Calculations on Sn2SSe (Pmc21) with r2SCAN+rVV10 yield a volume of 26.0 Å³ per atom.
With SevenNet-l3i5 (machine-learned potential), we obtain for ScBN2 (C2/m) (+2.4% biaxial strain in the (001) plane) a volume of 9.7 Å³ per atom.
With PBEsol+D3(BJ), we obtain for wurtzite InAs (P6₃mc) a volume of 27.3 Å³ per atom. As measured, InAs (F-43m) has a volume of 27.79 Å³/atom (diffraction).
Calculations on Sc₂GaAl₃N₆ (scandium gallium aluminum nitride) (Cm) with DFT (PBE) yield a volume of 12.0 Å³ per atom.
With SevenNet-0 (machine-learned potential), we obtain for Hf3Pd2Si3 (Cmcm) a volume of 16.8 Å³ per atom.
With PBE+U, we obtain for Li₃AuNi₂O₄ (lithium gold nickel oxide) (Fddd) a volume of 11.7 Å³ per atom.
With DFT (PBE), we obtain for τ-MnAl (P4/mmm) a volume of 13.3 Å³ per atom.
Calculations on BaRu₂SnO₆ (barium ruthenium tin oxide) (P4/mmm) (P = 8 GPa) with DFT-LDA yield a volume of 11.5 Å³ per atom.
Calculations on intermetallic NiCu₂ (I4/mmm) with DFT (PBE) yield a volume of 11.5 Å³ per atom.
Calculations on K₂CoSe₂ (potassium cobalt selenide) (Ibam) with DFT (PBEsol) (remark: not the ground state) yield a volume of 27.4 Å³ per atom.
Calculations on Pb₃Sn₂ZnTe₆ (lead tin zinc telluride) (P4mm) with PET-MAD-S 1.6 (machine-learned potential) yield a volume of 32.6 Å³ per atom.
With DFT (PBE), we obtain for half-Heusler TiPtGe (F-43m) (-1% biaxial strain in the (111) plane) a volume of 17.8 Å³ per atom.
Calculations on T-YTaO₄ (I4₁/a) with DFT (PBEsol) yield a volume of 12.1 Å³ per atom. In the lab, YTaO4 (P2/c) shows a volume of 12.21 Å³/atom (diffraction).
Calculations on Sb (Pm-3m) (started as Pm-3m) with PBE+D3(BJ) yield a volume of 28.7 Å³ per atom. Measurements on it find a volume of 31.55 Å³/atom (diffraction).
With DFT (PBE), we obtain for PbTiO₃ (lead titanium oxide) (Amm2) a volume of 13.0 Å³ per atom. When PbTiO3 (P4mm) is measured, the volume is 12.68 Å³/atom (298 K, diffraction).
With DFT (PBE), we obtain for W₂MoS₉ (tungsten molybdenum sulfide) (Cmmm) (P = 1.5 GPa) a volume of 27.5 Å³ per atom.
Calculations on AgNiMo2O8 (C2/c) with PBE+U yield a volume of 11.8 Å³ per atom.
With PET-OMat-S (machine-learned potential), we obtain for Mg₂ZnO₃ (magnesium zinc oxide) (P3m1) (biaxially strained by +0.8% in the (0001) plane) a volume of 12.4 Å³ per atom.
Calculations on Co₂Pt₂TiGe (cobalt platinum titanium germanide) (P-6m2) with DFT (PBEsol) yield a volume of 13.7 Å³ per atom.
With WC, we obtain for HfMoCN (P3m1) (biaxially strained by -1.5% in the (0001) plane) a volume of 10.6 Å³ per atom.
Calculations on AgAlAs₂P₂ (C2) (P = 1 GPa) with MACE-MPA-0 (machine-learned potential) yield a volume of 21.1 Å³ per atom.
With MS2, we obtain for LiInTe₂ (lithium indium telluride) (P-4m2) a volume of 32.6 Å³ per atom.
With PET-MAD-S 1.6 (machine-learned potential), we obtain for Bi2Se3O10 (C2/c) (-1.2% biaxial strain in the (001) plane) a volume of 14.7 Å³ per atom. Experimentally, unstrained Bi2Se3O10 (C2/c) has a volume of 14.59 Å³/atom (173 K, diffraction).
With SevenNet-l3i5 (machine-learned potential), we obtain for AgInS₂ (silver indium sulfide) (P-4m2) a volume of 25.3 Å³ per atom. Experimentally, AgInS2 (R-3m) has a volume of 19.76 Å³/atom (diffraction).